Simulation summary

| crystal | space group | theory | cell volume per atom [Å³/atom] | observed |
|---|---|---|---|---|
| TlSbO3 | R-3 | vdW-DF3-opt2 | 18 | TlSbO3 (P6322): volume 17.40 Å³/atom (diffraction) |
| monoclinic Bi3YO6 | C2 | r2SCAN | 17 | - |
| ilmenite-type sodium bismuthate | - | HSE06 | 14 | volume 14.30 Å³/atom (diffraction) |
| Li2FeO2 | C2/m | HSE06 | 9 | - |
| rhombohedral BiSn2Te | R-3m | r2SCAN+rVV10 | 31 | - |
| orthorhombic InNHF | P212121 | HSE06+D3 | 11 | - |
| tetragonal Pt12Th | I4/mmm | PBEsol | 17 | - |
| orthorhombic germanium dibromide | Fdd2 | r2SCAN+rVV10 | 31 | GeBr2 (P21/c): volume 30.49 Å³/atom (diffraction) |
| rhombohedral SrBa6O7 | R-3 | r2SCAN | 21 | - |
| trigonal Nb3Li2O6 | P-31m | r2SCAN | 11 | - |
| monoclinic CdMgCa3O5 | Cm | r2SCAN | 13 | - |
| TiIr4Ga3 | Im-3m | r2SCAN | 14 | - |
| hexagonal W4Hf9Se | P63/mmc | r2SCAN | 20 | - |
| monoclinic Al7PtF24 | C2/m | r2SCAN | 12 | - |
| cubic Pt7Hf | Fm-3m | r2SCAN | 16 | - |
| monoclinic RhSbP | P21/c | r2SCAN+rVV10 | 18 | - |